HSE06 run on InAlBP3(11-20) surface (P3m1), 3.7 Å thin film finished: mean distance to the nearest neighbour = 2.128 Å, distance between the film's outermost nuclei = 2.810 Å, shortest distance between two atoms = 1.866 Å
PBEsol run on InBi (I4/m), (110) surface, 8.5 Å film finished: work function = 4.16 eV
r²SCAN run on Y2Sc4O9 (Cm), titanium-for-scandium substitution (TiSc) (site 3 of 4), 1/8 substitution finished: net spin moment of the cell = 1 μB, largest spin moment on one atom = 0.680 μB
HSE06 run on dicopper tin trisulfide(010) surface (Fdd2), 5.7 Å thin film finished: ionization potential = 5.56 eV [lab value: Cu2SnS3 (Cc): ionisation energy 5.18 eV (powder, photoemission yield spectroscopy)]
mBEEF run on Hf3ZrS4Te4 (Pm), sheet, layer count 1 finished: work function = 5.21 eV
BLYP run on Ti2Ru3RhAl2 (Pmm2), neutral rhodium monovacancy (VRh), 32-atom supercell, referenced to the pure elements (remark: doubtful: it includes the strain energy of another functional's geometry) finished: formation energy = 1.99 eV
HSE06 run on BeZnTe2 (Cm), neutral tellurium monovacancy (VTe) (site 1 of 4), 32-atom supercell finished: calculated widest gap near the Fermi level = 2.406 eV, calculated gap between filled and empty levels = 2.406 eV
LAK run on GaAl2As3 (Pm), neutral aluminum on the arsenic site (AlAs) (site 6 of 6), 24-atom supercell, referenced to the pure elements (remark: doubtful: it includes the strain energy of another functional's geometry) finished: formation energy = 3.67 eV
TM run on SnGe6S3Te4 (Cm), neutral germanium monovacancy (VGe) (3-fold site), 28-atom supercell finished: calculated widest gap near the Fermi level = 0.216 eV, calculated gap between filled and empty levels = 0.000 eV
r²SCAN run on PtCu (I41/amd), (001) surface, 9.5 Å film finished: mean distance to the nearest neighbour = 2.653 Å, distance between the film's outermost nuclei = 7.558 Å, shortest distance between two atoms = 2.647 Å
HSE06 run on In5Ga3P8 (Cm) finished: calculated widest gap near the Fermi level = 1.676 eV, calculated gap between filled and empty levels = 1.676 eV
PBEsol run on LaPdAuGe2 (P4/nmm) finished: density of states within about 0.2 eV of the Fermi level = 0.392 states/eV per atom, shear modulus (Hill average) = 41.69 GPa, Young's modulus (Hill average) = 111.7 GPa, elastic constant C11 = 173.8 GPa, elastic constant C12 = 67.97 GPa, elastic constant C13 = 99.74 GPa
PBEsol run on HfZrS2Te2, antimony-for-tellurium substitution (SbTe) in a sheet, 25% Sb doping (remark: doubtful) finished: work function = 5.32 eV
PET-OMat-S (machine-learned potential) run on Fe3Ga2 (R-3m) finished: bulk modulus = 116 GPa
r2SCAN+rVV10 run on Al4P2AsSb(11-20) surface (P3m1), 10.0 Å thin film finished: electron affinity = 3.84 eV
r2SCAN+rVV10 run on Sn2Te3 (R-3m), phosphorus-for-tellurium substitution (PTe) (3-fold site), 1/21 substitution (remark: doubtful) finished: density of states within about 0.4 eV of the Fermi level = 0.401 states/eV per atom
r2SCAN+SOC run on MoPd5(010) surface (Cmmm), 11.6 Å thin film finished: density of states within about 0.2 eV of the Fermi level = 0.847 states/eV per atom
HSE03 run on Zr4PtCu (P4/mmm), aluminum-for-platinum substitution (AlPt), 1/4 substitution finished: density of states within about 0.4 eV of the Fermi level = 0.569 states/eV per atom
PBEsol run on MgY2Pd3Al4 (P-4m2), neutral yttrium monovacancy (VY), 40-atom supercell finished: density of states within about 0.4 eV of the Fermi level = 0.572 states/eV per atom
r²SCAN run on La2Pd6P(0001) surface (R-3m), 11.3 Å thin film finished: surface energy = 1.02 J/m²
r2SCAN+rVV10 run on V3Ru4Ni (I4/mmm), (100) surface, 8.4 Å film finished: calculated band gap = 0.00 eV
LDA run on TiSi3O8 (P2/m) finished: calculated gap between filled and empty levels = 1.104 eV
PET-OMat-S+D3(BJ) (machine-learned potential) run on Be2SnSiP4 (I-4) finished: lowest optical phonon at the zone centre (negative if imaginary) = 131.5 cm⁻¹
HSE06 run on B11 TiAu (P4/nmm), silver-for-gold substitution (AgAu), 1/16 substitution finished: density of states within about 0.4 eV of the Fermi level = 0.384 states/eV per atom